Computed values

NaTlCuBr3 (P21/m, no. 11)
functional: r2SCAN meta-GGA
r2SCAN gap without SOC: 2.29 eV

Ac3Ta2N5S2 (I4/mmm)
functional: r2SCAN meta-GGA
r2SCAN gap without SOC: 0.63 eV

MgTi2O2(PO4)2 (P21/c, no. 14)
functional: r2SCAN meta-GGA
r2SCAN gap without SOC: 3.69 eV
measured: band gap 3.37 eV (powder, diffuse reflectance)

Cs3KZn2Sn2 (Pm, no. 6)
functional: r2SCAN meta-GGA
r2SCAN gap without SOC: 0.71 eV

SrMg2(AsO4)2 (P-1, no. 2)
functional: r2SCAN meta-GGA
r2SCAN gap without SOC: 4.46 eV

Rb4Y3SbS8 (R-3m, no. 166)
functional: r2SCAN meta-GGA
r2SCAN gap without SOC: 2.20 eV

C6H14Cl2N8Sn (P21/c, no. 14)
functional: r2SCAN meta-GGA
r2SCAN gap without SOC: 4.88 eV

MgCd3(SeO3)4 (P-1, no. 2)
functional: r2SCAN meta-GGA
r2SCAN gap without SOC: 4.32 eV

C24H16N2 (P-1, no. 2)
functional: r2SCAN meta-GGA
r2SCAN gap without SOC: 1.70 eV

In2PaNbO8 (Cmmm)
functional: r2SCAN meta-GGA
r2SCAN gap without SOC: 3.16 eV

TlIn2Br2Cl (I4/mmm, no. 139)
functional: r2SCAN meta-GGA
r2SCAN gap without SOC: 1.35 eV

Ba2RuN2 (I4/mmm, no. 139)
functional: r2SCAN meta-GGA
r2SCAN gap without SOC: 0.06 eV

BaMgS2 (Cmcm, no. 63)
functional: r2SCAN meta-GGA
r2SCAN gap without SOC: 2.68 eV

Zn3Si4O10(OH)2 (P-1, no. 2)
functional: r2SCAN meta-GGA
r2SCAN gap without SOC: 4.46 eV

orthorhombic MgGeN2 (Pna21, no. 33)
functional: r2SCAN meta-GGA
r2SCAN gap without SOC: 3.35 eV
measured: MgGeN2 (Pna21): band gap 4.28 eV (film, optical transmittance)

Rb2Ca2BiAs (P4mm, no. 99)
functional: r2SCAN meta-GGA
r2SCAN gap without SOC: 1.58 eV